Calculations on the (0 0 1) surface plane of RhSn in P2<sub>1</sub>3, cubic (slab thickness = 7.7 Å) with GGA-PBEsol yield an electronic DOS in a window of about ±0.2 eV centered on the Fermi energy of 0.620 states/eV per atom.
Calculations on the (11-20) surface plane of Al<sub>2</sub>CS in R3m, rhombohedral (slab thickness = 6.9 Å) with HSEsol yield a calculated band gap E<sub>g</sub> of 1.9 eV.
Calculations on a 2D slab of orthorhombic germanium(II) selenide (1-layer-thick film) with DFT-LDA yield a calculated band gap E<sub>g</sub> of 1.1 eV. In experiments on GeSe (Pnma), the band gap is 1.26 eV (nanostructure, 4 layers, diffuse reflectance).
With HSE, we obtain for a 2D slab of tungsten(IV) sulfide in P6<sub>3</sub>/mmc, hexagonal (thickness of 2 layers) an IP of 5.7 eV. When WS2 (R3m) is measured, the ionisation energy is 5.74 eV (film, 1 layer).
With DFT-LDA, we obtain for LiBaH3 in Pm-3m a harmonic mean of the directional hole effective masses of 0.305 m_e.
With GGA-PBEsol, we obtain for the (111) surface of Cu2O in Pn-3m (10.0 Å film) an IP of 4.9 eV. Experimentally, the (111) surface of Cu2O (Pn-3m) has an ionisation energy of 5.62 eV (cuprite, simple cubic, (111) face, 300 K, photoemission with 6 eV laser light).
Calculations on Sb substituting for Sn in SnGe<sub>7</sub> in P3m1, trigonal (1 in every 4 substituted) with GGA-PBEsol yield a substitution energy of 0.4 eV.
With RPBE, we obtain for a 2D slab of Al<sub>2</sub>SeS (remark: doubtful) a conduction band minimum below the vacuum level of 3.9 eV.
Calculations on the (1 0 0) surface plane of high-temperature tetragonal niobyl phosphate (slab thickness = 9.7 Å) with GGA-PBEsol yield an average nearest-neighbor distance of 1.606 Å, a slab thickness between the outermost nuclei of 9.090 Å and a separation of the closest pair of atoms of 1.466 Å.
Calculations on a neutral vacancy on the Ga sublattice (site 5 of 6) in Ga<sub>6</sub>N<sub>3</sub>P<sub>2</sub>As in P1, triclinic (24-atom host supercell, chemical potentials taken from the elemental phases) with PBEsol+D3(BJ) (remark: doubtful: it includes the strain energy of another functional's geometry) yield an E<sub>f</sub> of 2.6 eV.
With GGA-PBEsol, we obtain for a sheet of W3SeS5 (remark: doubtful) an IP of 5.8 eV.
With revPBE, we obtain for B substituting for Si (site 4 of 4) in Sn<sub>9</sub>Si<sub>7</sub> in Cmm2, orthorhombic (with 14.3% boron) an electronic DOS in a window of about ±0.4 eV centered on the Fermi energy of 0.152 states/eV per atom.
With PBEsol+D3(BJ), we obtain for Zn5S3TeSe in P1 a calculated band gap E<sub>g</sub> of 1.6 eV.
Calculations on cobalt monoboride in Pnma, orthorhombic with DFT-LDA yield a unit cell dimension a of 5.042 Å, a b-axis lattice constant of 3.032 Å, a c lattice constant of 3.856 Å, a density ρ of 7.859 g cm⁻³, an average nearest-neighbor distance of 1.939 Å and a separation of the closest pair of atoms of 1.831 Å. In experiments on it, a = 5.25, b = 3.042, c = 3.956 Å (powder X-ray diffraction, on the paper's own axes) and the density is 7.25 g/cm³ (orthorhombic).
Calculations on the (0 1 0) surface plane of tin(IV) oxide in Pbca, orthorhombic (slab thickness = 14.5 Å) with r²SCAN yield a calculated band gap E<sub>g</sub> of 2.0 eV. Experiment gives bulk SnO2 (rutile, P42/mnm) a band gap of 3.8 eV (powder, UV-vis-NIR diffuse reflectance).
With WC, we obtain for a neutral Te antisite on the Sb site in a sheet of antimony tritelluride (supercell of 35 atoms) (remark: doubtful) a total spin magnetic moment of the cell of 0.455 μ_B and a maximum atom-resolved spin moment of 0.100 μ_B.